First-principles data

compound; space group; system; functional; remark; result; measured
CuSnO2; P4mm, #99; -; PBE+U; doubtful; "D(E) averaged from about 0.2 eV below to about 0.2 eV above E_F 0.406 states/eV per atom; Fermi velocity averaged over the Fermi surface 3.491 10⁵ m/s"; -
TaW; -; (100) film, about 11 Å thick, with Mo for the outermost Ta; WC; -; D(E) averaged from about 0.2 eV below to about 0.2 eV above E_F 1.234 states/eV per atom; -
TiVO4; Cmmm; (010) surface, 6.4 Å film; LDA; -; "D(E) averaged from about 0.2 eV below to about 0.2 eV above E_F 0.338 states/eV per atom; spin polarization near E_F 87.71 %; largest local spin magnetic moment μ_spin 0.677 Bohr magnetons"; -
AgCu; C2/m, #12; -; r2SCAN; -; "D(E) averaged from about 0.2 eV below to about 0.2 eV above E_F 0.281 states/eV per atom; Fermi velocity averaged over the Fermi surface 10.44 10⁵ m/s"; -
NbSe2; P63/mmc, #194; sheet, 3 ML; LDA; -; D(E) averaged from about 0.2 eV below to about 0.2 eV above E_F 0.866 states/eV per atom; -
(10-10)-oriented HfZr2N3 surface; P-3m1, #164; 11.0 Å thick; LDA; -; D(E) averaged from about 0.2 eV below to about 0.2 eV above E_F 0.375 states/eV per atom; -
(001)-oriented CoFe surface; Imma, #74; 7.9 Å thick; LDA; -; "D(E) averaged from about 0.2 eV below to about 0.2 eV above E_F 0.861 states/eV per atom; spin polarization near E_F -57.20 %; largest local spin magnetic moment μ_spin 2.852 Bohr magnetons"; -
(111)-oriented L12 Pt3Cd surface; -; 11.5 Å thick; r2SCAN; -; D(E) averaged from about 0.2 eV below to about 0.2 eV above E_F 0.945 states/eV per atom; -
(100)-oriented ThCr2Si2-type BaPd2As2 surface; -; 4.5 Å thick; PBE; doubtful; D(E) averaged from about 0.2 eV below to about 0.2 eV above E_F 0.524 states/eV per atom; -
β-Co; -; -; RPBE; -; "D(E) averaged from about 0.2 eV below to about 0.2 eV above E_F 1.117 states/eV per atom; Fermi velocity averaged over the Fermi surface 3.927 10⁵ m/s; spin polarization near E_F -75.40 %; largest local spin magnetic moment μ_spin 1.632 Bohr magnetons"; Co (cubic close-packed (fcc), nanocrystalline, Fm-3m): ordered moment 1.8 μB (film, 21.6 nm, for Co, 300 K, SQUID magnetometry)
(110)-oriented Heusler LiAg2Sn surface; -; 9.3 Å thick; PBE; -; D(E) averaged from about 0.2 eV below to about 0.2 eV above E_F 0.285 states/eV per atom; -
(010)-oriented PdAuIn4Sb4 surface; C222, #21; 5.9 Å thick; LDA; doubtful; D(E) averaged from about 0.2 eV below to about 0.2 eV above E_F 0.559 states/eV per atom; -
(110)-oriented MnCo3 surface; Pmmm, #47; 8.1 Å thick; PBE; doubtful; D(E) averaged from about 0.2 eV below to about 0.2 eV above E_F 1.358 states/eV per atom; -
(110)-oriented Ti2CN surface; P4/mmm, #123; 4.2 Å thick; r2SCAN; -; D(E) averaged from about 0.2 eV below to about 0.2 eV above E_F 0.340 states/eV per atom; -
VGe2Sb; R3m, #160; -; PBEsol; -; "D(E) averaged from about 0.2 eV below to about 0.2 eV above E_F 0.751 states/eV per atom; Fermi velocity averaged over the Fermi surface 2.529 10⁵ m/s"; -
(11-20)-oriented FeCo5 surface; P-6m2, #187; 4.9 Å thick; PBEsol; doubtful; "D(E) averaged from about 0.2 eV below to about 0.2 eV above E_F 1.159 states/eV per atom; spin polarization near E_F -76.32 %"; -
(111)-oriented fluorite-type CoSi2 surface; Fm-3m, #225; 9.2 Å thick; PBEsol; -; D(E) averaged from about 0.2 eV below to about 0.2 eV above E_F 0.666 states/eV per atom; -
Li5Bi; R32; -; vdW-DF-cx; -; D(E) averaged from about 0.2 eV below to about 0.2 eV above E_F 0.391 states/eV per atom; -
(110)-oriented MnFeB8 surface; P2/m, #10; 10.0 Å thick; PBE; doubtful; D(E) averaged from about 0.2 eV below to about 0.2 eV above E_F 0.249 states/eV per atom; -
(11-20)-oriented HfWC surface; P3m1, #156; 7.7 Å thick; PBE; -; D(E) averaged from about 0.2 eV below to about 0.2 eV above E_F 0.697 states/eV per atom; -
(110)-oriented Si2SnGe surface; P4/mmm, #123; 5.4 Å thick; PBEsol; doubtful; D(E) averaged from about 0.2 eV below to about 0.2 eV above E_F 0.377 states/eV per atom; -
Ta2NbC3; I4/mmm; (110) surface, 8.9 Å film; PBEsol; -; D(E) averaged from about 0.2 eV below to about 0.2 eV above E_F 0.358 states/eV per atom; -
2H-TaS2; -; sheet, 2 ML; MS2; -; D(E) averaged from about 0.2 eV below to about 0.2 eV above E_F 0.738 states/eV per atom; -
(001)-oriented Sr2CuO3 surface; Immm, #71; 19.1 Å thick; PBEsol; doubtful; D(E) averaged from about 0.2 eV below to about 0.2 eV above E_F 0.120 states/eV per atom; -
PtBi2; I4/mmm; (100) surface, 5.1 Å film; PBEsol; -; D(E) averaged from about 0.2 eV below to about 0.2 eV above E_F 0.512 states/eV per atom; -
CuSe; P4/nmm, #129; -; rev-vdW-DF2; -; "D(E) averaged from about 0.2 eV below to about 0.2 eV above E_F 0.698 states/eV per atom; Fermi velocity averaged over the Fermi surface 4.433 10⁵ m/s"; -
Ag2Ti2SiGe; Pmn21; (100) surface, 3.8 Å film; r2SCAN; -; D(E) averaged from about 0.2 eV below to about 0.2 eV above E_F 0.753 states/eV per atom; -
MoP2; C2/m, #12; -; PBEsol; -; D(E) averaged from about 0.2 eV below to about 0.2 eV above E_F 0.243 states/eV per atom; -
CoCuAs4; P-1; (110) surface, 11.6 Å film; PBE; -; D(E) averaged from about 0.2 eV below to about 0.2 eV above E_F 0.532 states/eV per atom; -
(100)-oriented RuCoGeSi surface; P21, #4; 13.9 Å thick; PBE; -; "D(E) averaged from about 0.2 eV below to about 0.2 eV above E_F 0.580 states/eV per atom; spin polarization near E_F -4.45 %; largest local spin magnetic moment μ_spin 0.637 Bohr magnetons"; -
(110)-oriented Ba3Sr surface; Fm-3m, #225; 6.8 Å thick; rSCAN; -; D(E) averaged from about 0.2 eV below to about 0.2 eV above E_F 1.435 states/eV per atom; -
Co2NiAl; I4/mmm, #139; -; PBE; -; "D(E) averaged from about 0.2 eV below to about 0.2 eV above E_F 1.214 states/eV per atom; Fermi velocity averaged over the Fermi surface 2.223 10⁵ m/s; spin polarization near E_F -69.47 %; largest local spin magnetic moment μ_spin 1.278 Bohr magnetons"; -